Calculated properties

Compound & Symmetry & Theory & Remark & Result & measured \\
\hline
L10 TaIr & - & DFT (LDA) & - & average volume per atom 15 Å^3/atom & TaIr (Pmma): volume = 15.47 Å³/atom (diffraction) \\
K3YNb2O8 & P-3m1, No. 164 & DFT-PBEsol & - & elastic stiffness c13 13.90 GPa; elastic stiffness c33 89.12 GPa; elastic stiffness c44 11.04 GPa; νH 0.281; longitudinal sound speed in the polycrystalline material 4.484 km/s; shear sound speed (polycrystalline) 2.477 km/s & - \\
La2IrRh & Fm-3m, No. 225 & DFT (r2SCAN) & - & volumetric mass density 10.36 g/cc; nearest-neighbor distance averaged over all atoms 3.101 Å; a 7.163 Å; average of the 8 shortest interatomic distances from the La site 3.101 Å & - \\
LaRu2BGe2 & P4/mmm & DFT (LDA) & doubtful: the average over energy may be far from the value at the Fermi level itself, and can even change the other way & density of states within about 0.2 eV of the Fermi energy 0.495 states/eV per atom & - \\